Calculated properties

CoGe2 (cobalt digermanide) (No. 139) was studied in LDA, where its mean density of states in a window of roughly ±0.2 eV centred on E_F equals 0.584 states/eV per atom and its average v_F equals 4.910 10⁵ m/s. ordered Hf0.5Zr1.5CGe (No. 35) was studied in r2SCAN, where its volumetric mass density equals 6.147 g cm⁻³, its mean nearest-neighbour (NN) spacing equals 2.236 Å, its a-axis lattice constant equals 7.040 Å, its length of lattice vector b equals 7.380 Å, its c-axis lattice parameter equals 6.462 Å and its average Hf-site bond length (4 nearest neighbors) equals 2.419 Å. zinc blende magnesium telluride was studied in PBEsol, where its computed direct band gap equals 2.345 eV. When it is measured, the band gap is 3.67 eV (2 K). Sn2ZrTiO6 (R3m) was studied in PBEsol, where its average electron effective mass equals 1.34 m₀. ordered AlP0.5As0.5 (No. 160) was studied in LDA, where its hole effective mass m_h* harmonically averaged over directions equals 0.282 m₀, its Voigt–Reuss–Hill shear modulus equals 45.90 GPa, its Young's modulus (Voigt–Reuss–Hill average) equals 115.9 GPa, its elastic stiffness c11 equals 151.2 GPa and its elastic stiffness c12 equals 50.85 GPa. Within LDA, ordered WSe0.5Te1.5 (No. 156) (ordered, space group P3m1, 7% unlike pairs) is found to have a computed E_g of 0.71 eV. Within PET-OMat-S (machine-learned potential), MgCu2-type YPt2 is found to have an atomic volume of 18.9 Å³ per atom. As measured, it has a volume of 18.34 Å³/atom (diffraction). Ni3PdGe2Si2 (No. 6) was studied in MACE-MPA-0 (machine-learned potential), where its atomic volume equals 13.5 Å³ per atom. Within PBEsol, ordered Hf0.25Ti0.75O2 (No. 21) (biaxially strained by +3% in the (100) plane) is found to have a distance from O to its farthest first-shell neighbor of 2.117 Å and an ε_⊥ (normal to the (100) plane) of -3.427 %. Within EAM (force field), Ta3Mo5 (Pmmm) (+3% biaxial strain in the (010) plane) is found to have a ΔE vs. the undeformed cell of 32.04 meV per atom and an average of the two in-plane principal stresses (tension taken as positive) of 9.852 GPa. Within AM05, ordered Ge0.25Si0.75O2 (No. 160) is found to have an atomic volume of 18.4 Å³ per atom. Within PBE, ScF3 (Pm-3m) is found to have a bulk elastic modulus of 90 GPa. In the lab, it shows a bulk modulus of 61 GPa (290 K, neutron powder diffraction). ideal beta-cristobalite germanium dioxide was studied in PBEsol, where its volumetric mass density equals 2.699 g cm⁻³. In experiments on GeO2 (phase not stated), the density is 4.228 g/cm³ (298 K). InBPAs (No. 160) was studied in PBE, where its volumetric mass density equals 4.895 g cm⁻³, its mean nearest-neighbour (NN) spacing equals 2.224 Å, its a-axis lattice constant equals 3.719 Å, its c-axis lattice parameter equals 19.68 Å and its average B-site bond length (4 nearest neighbors) equals 2.183 Å. Within r2SCAN, MoWNb (No. 156) is found to have a mean density of states in a window of roughly ±0.2 eV centred on E_F of 0.462 states/eV per atom and an average v_F of 8.083 10⁵ m/s. Cu2ClBr (P3m1) was studied in GFN1-xTB (tight binding), where its atomic volume equals 22.6 Å³ per atom. glaserite-type K1.5Na0.5CrO4 (at 1.5 GPa) was studied in PBEsol, where its atomic volume equals 14.9 Å³ per atom. In the lab, K1.5Na0.5CrO4 (P-3m1) at ambient pressure shows a volume of 15.96 Å³/atom (diffraction). CdCaAsBr (No. 187) was studied in PBE, where its computed E_g equals 0.00 eV. SnCsIBr2 (No. 123) ([110] axis strained uniaxially by -1%) was studied in PBE, where its ΔE vs. the undeformed cell equals 0.289 meV per atom and its uniaxial stress (+ tensile, − compressive) equals -0.202 GPa. ScGaN2 (R-3m) was studied in PBEsol, where its ΔE vs. P4/mmm order equals -58.31 meV per atom. Within PBE, ordered Ba0.5Sr0.5TiO3 (No. 225) (+2.4% biaxial strain parallel to (001), zero out-of-plane strain) is found to have an average electron effective mass of 0.61 m₀. MnFeNi (Imm2) (+2.4% biaxial strain in the (001) plane) was studied in PBEsol (remark: doubtful: the average over energy may be far from the value at the Fermi level itself, and can even change the other way), where its mean density of states in a window of roughly ±0.2 eV centred on E_F equals 1.510 states/eV per atom. Within PBE, a 2D slab of FeTe (iron telluride) is found to have a largest on-site spin moment of 1.915 μB. Within HSEsol, MnTe (manganese telluride) (No. 36) ([010] axis strained uniaxially by -0.75%) is found to have a largest on-site spin moment of 4.388 μB. In experiments on unstrained MnTe (NiAs type, P63/mmc), the ordered moment is 5 μB (for Mn). Within PBEsol, B2 RuZr is found to have a bulk elastic modulus of 199 GPa. HfSi3C4 (P3m1) was studied in GFN1-xTB (tight binding) (remark: doubtful), where its average electron effective mass equals 2.81 m₀. LiLaPbP2 (Pmmm) (-2.25% biaxial strain in the (001) plane) was studied in MS2, where its mean density of states in a window of roughly ±0.2 eV centred on E_F equals 0.258 states/eV per atom. Ga3PAs2 (I-4m2) was studied in LDA, where its atomic volume equals 21.2 Å³ per atom. Within PBE, Cd3Nb (No. 221) is found to have an atomic volume of 20.0 Å³ per atom. Experimentally, Cd3Nb (Pm-3m) has a volume of 18.72 Å³/atom (diffraction). TiWO4 (No. 65) (biaxially strained by +1% in the (010) plane) was studied in PBE, where its atomic volume equals 11.3 Å³ per atom. PbCdTe2 (R-3m) was studied in PBEsol, where its ΔE_f equals -0.31 eV/atom. Within PET-OMAD-S (machine-learned potential), ordered Hf1.5Zr0.5TaN3 (No. 5) is found to have a Voigt–Reuss–Hill shear modulus of 146.1 GPa, a Young's modulus (Voigt–Reuss–Hill average) of 370.3 GPa, a VRH Poisson's ratio of 0.267, an isotropic aggregate V_P of 5.854 km s⁻¹, an aggregate shear-wave velocity V_S of 3.300 km s⁻¹ and a θ_D from elastic constants of 490.5 K.